Computed values

formula & symmetry & functional & result & measured \\
\hline
Al2Co3Ta3 & R32, No. 155 & MACE-MPA-0 (machine-learned potential) & formation energy -0.2 eV per atom & - \\
Co3Ta & Pmmn, No. 59 & r2SCAN+rVV10 & volume 12 Å³ per atom & Co3Ta (Pm-3m): volume = 12.36 Å³/atom (diffraction) \\
Hg3Se4Te2Zn3 & P3m1, No. 156 & r2SCAN & volume 28 Å³ per atom & - \\
Ag4AlGa3Te8 & C2, No. 5 & PBEsol & hole mass (harmonic mean over directions) 0.117 m_e & - \\